Simulation summary

Experimentally, YAg (Pm-3m) has a volume of 23.70 Å³/atom (diffraction). We ran PET-OMAD-S (machine-learned potential) on YAg (Pm-3m) and found that its volume per atom is 23.0 Å3/atom.
As measured, unstrained InP (F-43m) has a volume of 25.27 Å³/atom (diffraction). When zinc-blende InP (F-43m) (+1.2% uniaxial strain along [110]) is calculated with GFN1-xTB (tight binding), the volume per atom is 26.8 Å3/atom.
We ran GGA-PBEsol on Nb₂TaTi (Fm3̄m, No. 225) and found that its volume per atom is 17.2 Å3/atom.
We ran GGA-PBE on inverse perovskite InTi₃C and found that its volume per atom is 15.3 Å3/atom.
When Pb2TeSe (P4/mmm) is calculated with GFN1-xTB (tight binding), the volume per atom is 28.2 Å3/atom.
We ran LDA on ZrHfC₂ (I4₁/amd, No. 141) and found that its volume per atom is 12.2 Å3/atom.
We ran AM05 on Ti₂CN (R3̄m, No. 166) and found that its volume per atom is 9.6 Å3/atom.
In the lab, unstrained Mg3Sb2 (P-3m1) shows a volume of 26.18 Å³/atom (diffraction). We ran GGA-PBEsol on Mg₃Sb₂ (P3̄m1, No. 164) (-1% uniaxial deformation along [112̄0]) and found that its volume per atom is 25.7 Å3/atom.
We ran GGA-PBEsol on InMgLi₂ (Fm3̄m, No. 225) and found that its volume per atom is 18.2 Å3/atom.
In the lab, ScSb (Fm-3m) shows a volume of 24.87 Å³/atom (diffraction). When rock-salt ScSb is calculated with GGA-PBEsol, the volume per atom is 24.4 Å3/atom.
When SrB₂ (P6/mmm, No. 191) is calculated with GGA-PBEsol, the volume per atom is 13.5 Å3/atom.
When Ga2Hf (I41/amd) is measured, the volume is 17.36 Å³/atom (diffraction). When Ga₂Hf (P6/mmm, No. 191) is calculated with PW91, the volume per atom is 17.6 Å3/atom.
We ran GGA-PBE on BiTlTeSe (C2/m, No. 12) and found that its volume per atom is 33.2 Å3/atom.
Experiment gives CuSr2O3 (Immm) a volume of 14.54 Å³/atom (diffraction). When CuSr₂O₃ (Immm, No. 71) is calculated with GGA-PBEsol, the volume per atom is 14.3 Å3/atom.
When CdF2 (Fm-3m) is measured, the volume is 13.03 Å³/atom (diffraction). When fluorite CdF2 (Fm-3m) is calculated with r2SCAN+rVV10, the volume per atom is 13.0 Å3/atom.
We ran GGA-PBE on Al₂InAs₃ (I4̄m2, No. 119) and found that its volume per atom is 25.4 Å3/atom.